PET-OMat-S (machine-learned potential) gives gamma-germanium(IV) nitride a volume per atom of 10.2 Å³/atom.

PBE+U gives Sn2V4O9F2 (C2/m) a volume per atom of 12.7 Å³/atom.

GFN1-xTB (tight binding) predicts that indium(III) phosphide (under uniaxial strain of -1% in the [111] direction) has a strain energy of 0.693 meV per atom and a uniaxial stress (+ tensile, − compressive) of -0.848 GPa.

LDA predicts that Nb4Te3 (R-3m) (at the lattice parameters of Bi4Te3) (remark: doubtful) has a DOS near EF (about ±0.2 eV) of 0.786 states/eV per atom.

PBE predicts that V4TiSi3 (I4/mcm) ((001) plane strained biaxially by -3%) has an a of 9.253 Å, a c-axis lattice parameter of 4.844 Å, a ρ_calc of 5.379 g/cm^3, an average nearest-neighbour interatomic distance of 2.429 Å, a minimum first-shell coordination distance d_min of Ti of 2.422 Å and a longest Ti–neighbour distance in the first coordination sphere of 2.514 Å.

RPBE predicts that ordered Mg0.5Zn0.5F2 (Cmmm) has a shear modulus (VRH average) of 41.57 GPa and an isotropic Young's modulus in the Voigt–Reuss–Hill (VRH) scheme of 107.9 GPa.

EAM (force field) predicts that Ni3Co5Fe8 (P2/m) ((001) plane strained biaxially by +1.6%, remaining dimensions unchanged) (remark: doubtful: it relaxed to a cell whose proportions differ from the given one's by over 8%) has a strain energy of 6.557 meV per atom and a mean biaxial stress (tension positive) of 5.563 GPa.

r²SCAN+D3(BJ)-ATM gives ordered Hf0.25Zr0.25Ti0.5O2 (Pmm2) a volume per atom of 12.7 Å³/atom.

WC gives ordered Ta0.5Nb0.5C (R-3m) (under 6 GPa pressure) a DOS near EF (about ±0.2 eV) of 0.330 states/eV per atom and an average vF of 7.776 10⁵ m/s.

r2SCAN gives Co6ZrGe6 (P6/mmm) a formation enthalpy of -0.21 eV/atom.

PET-OMat-S (machine-learned potential) predicts that InCuAsCl (I212121) has a bulk modulus B of 35 GPa.

PBEsol predicts that bcc calcium has a volume per atom of 40.4 Å³/atom. Measurements on Ca (Fm-3m) find a volume of 43.93 Å³/atom (298 K, diffraction).

MACE-MPA-0+D3(BJ) (machine-learned potential) predicts that Nb2Pd3Se8 (Pbam) ((010) plane strained biaxially by -3.6%) has a volume per atom of 21.1 Å³/atom.

r2SCAN gives Ni3Pt (Cmmm) a DOS near EF (about ±0.2 eV) of 1.151 states/eV per atom, an average vF of 2.913 10⁵ m/s, a spin polarization near the Fermi level of -72.94 % and a largest atomic spin magnetic moment of 0.875 μB.

WC predicts that ordered In0.25Ga0.25Al0.5N (P-42m) has a CBM effective mass of 0.21 m_e.

rev-vdW-DF2 predicts that ordered Sn0.25Ge0.75Te (Pm) has a ρ_calc of 6.046 g/cm^3, an average nearest-neighbour interatomic distance of 2.814 Å, an a of 4.573 Å, a cell parameter along the b axis of 4.269 Å, a c-axis lattice parameter of 11.92 Å and an interaxial angle β in the conventional cell of 91.13 degrees.

TPSS predicts that a nanosheet of BiAsS3 has a CBM depth below vacuum of 4.40 eV.

PBE predicts that NbCu2KSe4 (Ama2) ((001) plane strained biaxially by -0.8%) (remark: doubtful) has a direction-averaged hole mass mh (harmonic mean) of 1.071 m_e.

PBE predicts that a nanosheet of ReMoS3Se (+0.5% in-plane biaxial strain) (remark: doubtful) has an E_vac − EF of 4.16 eV.

PBE predicts that CrMo2Ta3N6 (C2/m) ((001) plane strained biaxially by -0.75%) has a volume per atom of 10.1 Å³/atom.

r2SCAN gives orthorhombic TiLa2O5 ((010) plane strained biaxially by +1%) a volume per atom of 15.6 Å³/atom. When unstrained TiLa2O5 (Pnma) is measured, the volume is 15.32 Å³/atom (diffraction).

HSEsol gives YGdN2 (P-6m2) (under 15 GPa pressure) a largest atomic spin magnetic moment of 6.837 μB.

LDA gives B1 potassium iodide a theoretical minimum direct energy gap of 4.101 eV. In experiments on it, the band gap is 6.0 eV (rocksalt).

LDA predicts that ordered Rb0.75Cs0.25Cl0.75I0.25 (Pm-3m) (under uniaxial strain of +2% in the [110] direction) has a volume per atom of 37.7 Å³/atom.

r2SCAN gives ordered AlP0.4As0.6 (R3m) a direction-averaged hole mass mh (harmonic mean) of 0.316 m_e.

r2SCAN gives Pb2ZrTiO6 (P4/mmm) (remark: doubtful) a CBM effective mass of 0.82 m_e.

PBE gives PbSn4Te5 (I4/mmm) a formation enthalpy of -0.31 eV/atom.

PBEsol+D3(BJ) predicts that Al5GaP3As3 (P3m1) ((0001) plane strained biaxially by +2%) has a direction-averaged hole mass mh (harmonic mean) of 0.273 m_e, a strain energy of 9.032 meV per atom and a mean biaxial stress (tension positive) of 3.365 GPa.

PET-OMat-S (machine-learned potential) gives GeSi2 (I-4m2) a formation enthalpy of 0.02 eV/atom.

BLYP predicts that Fe3RuC4 (R3) (under +2.25% shear between [11-20] and [1-100]) has a theoretical minimum direct energy gap of 0.484 eV.

rev-vdW-DF2 predicts that Zn2Ge3Cu3O8 (P4mm) has a largest atomic spin magnetic moment of 0.112 μB.

PBE predicts that Hf2LaKO6 (P4/mmm) has a theoretical minimum direct energy gap of 3.619 eV.